DFT results

formula & symmetry & case & measured & theory & cell volume per atom [A^3/atom] \\
\hline
Sc2SbTe & P-6m2 & - & - & DFT (LDA) & 24.3 \\
ordered Rb0.5Cs0.5NaSe0.5S0.5 & Imm2 & - & - & vdW-DF2 & 32.3 \\
Al3GaP2As2 & Amm2 & - & - & HISS & 21.4 \\
calcite-type zinc carbonate & - & at 1.5 gigapascals & ZnCO3 (R-3c) at ambient pressure: volume 9.39 Å³/atom (diffraction) & DFT (LDA) & 8.9 \\